tetragonal La2MgO4 in I4/mmm, No. 139, ε_biax = +0.8% in the (001) plane by r²SCAN -> lattice constant a 3.919 Å, lattice constant c 12.45 Å, density 6.359 g/cm³, mean distance to the nearest neighbour 2.132 Å, shortest distance from O to its first shell of neighbours 1.960 Å, longest distance from O to its first shell of neighbours 2.312 Å
hexagonal LiO2Sc in P-6m2, No. 187 by rigid-ion Morse (force field) -> lowest optical phonon at the zone centre (negative if imaginary) 288.0 cm⁻¹
monoclinic ordered Hf0.25Ti0.75N in C2/m, No. 12, +4.5% biaxial strain in (001), no Poisson relaxation by PBE -> theoretical band gap 0.00 eV
tetragonal AgCuI2 in P-4m2, No. 115 by MS2 -> theoretical band gap 1.29 eV
t-O2Zr by PET-MAD-S 1.6 (machine-learned potential) -> volume 11.3 Å³/atom; vs experiment: volume = 11.13 Å³/atom (diffraction)
tetragonal ordered SrHf0.5Ti0.5O3 in P4mm, No. 99, ε_biax = +4.5% in the (001) plane by PBEsol -> energy relative to the unstrained cell 52.05 meV/atom, mean in-plane stress, positive in tension 13.50 GPa
orthorhombic ordered Hf0.5Ti0.5Si in Pmc2_1, No. 26 by PET-OMat-S (machine-learned potential) -> volume 16.1 Å³/atom
trigonal Se2TaTe2W in P3m1, No. 156 by PBE+D3(BJ) -> energy of formation -0.42 eV/atom